Ni6Pt2GeSi7 (Pm), under biaxial strain of -3% in the (001) plane by SevenNet-0 (machine-learned potential) => mean atomic volume 13 A^3/atom
cesium tetrachlorochromate(II) (I4/mmm), under biaxial strain of -1% in the (001) plane by DFT-PBEsol => mean atomic volume 29 A^3/atom
MgBaF2Cl2 (R-3m) by DFT-PBE => mean atomic volume 23 A^3/atom
B2 OsTi (Pm-3m) by PET-OMat-S (machine-learned potential) => mean atomic volume 15 A^3/atom; vs expt.: volume = 14.61 Å³/atom (diffraction)
AlGa3In2As6 (P3m1), under biaxial strain of +0.5% in the (0001) plane by CHGNet 0.3.0 (machine-learned potential) => mean atomic volume 26 A^3/atom
wurtzite zinc(II) sulfide by DFT-PBEsol => mean atomic volume 19 A^3/atom; vs expt.: volume = 19.81 Å³/atom (diffraction)
NiCoFe2 (P4/mmm), under biaxial strain of +1% in the (001) plane by PET-OMat-S (machine-learned potential) => mean atomic volume 11 A^3/atom
AlIn5N6 (P3m1), under biaxial strain of -1.5% in the (0001) plane by GFN1-xTB (tight binding) => mean atomic volume 16 A^3/atom
NaLiNb2O6 (R3) by DFT-PBEsol => mean atomic volume 11 A^3/atom
PtWS4 (P2/m) by PBE+D3(BJ) => mean atomic volume 18 A^3/atom
Pb2SbCl (P3m1) by RPBE => mean atomic volume 40 A^3/atom
Hf2ZrS6 (C2/m), -1% biaxial strain in the (001) plane by PBE+D3(BJ) => mean atomic volume 21 A^3/atom